Computed values

| Formula | Symmetry | experimental value | Theory | Result |
|---|---|---|---|---|
| ZnV2O6 | Pbcn | ZnV2O6 (C2/m): smallest direct gap = 2.6 eV (powder, diffuse reflectance) | HSE | calculated least direct gap 3.52 eV |
| ZrOSe | P2₁3 | - | r²SCANh | calculated least direct gap 3.62 eV; calculated band gap with spin-orbit coupling 2.84 eV; density 6.23 g/cm³; energy above competing phases 37 meV/atom |
| Ba₂CuO₂I | P2₁/m | - | HSE | calculated least direct gap 3.92 eV; calculated band gap with spin-orbit coupling 3.90 eV |
| Ga₂AlN₃ | Imm2 | Ga2AlN3 (alloy, P63mc): band gap = 4.09 eV (film, photoluminescence peak) | HSE | calculated least direct gap 3.81 eV; calculated band gap with spin-orbit coupling 3.81 eV |